{"compound": "ZnGa5O8", "space_group": "F-43m", "method": "r2SCAN", "net magnetic moment μ [μ_B/atom]": 0.00}
{"compound": "Y16Hf15ZrO56", "space_group": "R-3m", "method": "r2SCAN", "net magnetic moment μ [μ_B/atom]": 0.00}
{"compound": "cubic NiP2", "space_group": "Pa-3", "expt.": "NiP2 (C2/c): volume 14.59 Å³/atom (diffraction)", "method": "r2SCAN", "volume [Å3/atom]": 13.4}
{"compound": "Co9 Ga4 Nd1(110)", "space_group": "No. 140", "method": "r2SCAN", "surface energy per unit area [J/m²]": 1.82}
{"compound": "Ca1 Hg3 Sn1(001)", "space_group": "No. 107", "method": "r2SCAN", "surface energy per unit area [J/m²]": 0.28}
{"compound": "BiIr2O6", "space_group": "P-31m", "method": "r2SCAN+rVV10", "ρ [g/cm^3]": 10.04, "energy relative to competing phases [meV per atom]": 84, "atomization energy per atom [eV atom⁻¹]": 4.85}
{"compound": "Ag2 Hg1 Sn1 Te4", "space_group": "No. 121", "method": "HSE06+D3", "enthalpy of formation [eV atom⁻¹]": -0.14}
{"compound": "Au12 Ba1", "space_group": "No. 139", "method": "r2SCAN", "volume [Å3/atom]": 19.8}